[HSE06] Ru2MoW3 (space group No. 123): calculated band gap Eg = 0.00 eV
[r2SCAN] FeMn4 (space group I4/m), at 8 GPa: calculated band gap Eg = 0.00 eV
[DD-RSH-CAM] Zn3HgCdS5 (space group No. 44), using the CdHgZn3Se5 cell parameters: calculated band gap Eg = 2.11 eV
[HSE06] Tl2CuAgTe4 (space group No. 82), using the AgCuIn2Te4 cell parameters: calculated band gap Eg = 0.00 eV
[r2SCAN] Sn2Pb2S3Se (space group No. 8) (remark: doubtful: the gap is so narrow that the bands may be crossed or inverted): calculated band gap Eg = 0.09 eV
[r2SCAN] HgAg2GeS2Te2 (space group No. 5), -4.5% [010] uniaxial strain: calculated band gap Eg = 0.27 eV
[LDA] BaCd2 (space group Fd-3m): calculated band gap Eg = 0.00 eV
[PBEsol] Cr5Re (space group No. 10) (remark: doubtful: it relaxed to a cell whose proportions differ from the given one's by over 8%): calculated band gap Eg = 0.00 eV
[HSE06] BaCu2P2 (space group I4/mmm): calculated band gap Eg = 0.00 eV
[LDA] Si2GeSn (space group No. 42), external pressure of 3 GPa: calculated band gap Eg = 0.00 eV
[HISS] Ti3N2 (space group No. 166), using the Hf3N2 cell parameters: calculated band gap Eg = 0.00 eV
[HSE06] GeP (space group No. 160) (remark: doubtful): calculated band gap Eg = 0.42 eV [measured: GeP (C2/m): band gap = 0.9 eV]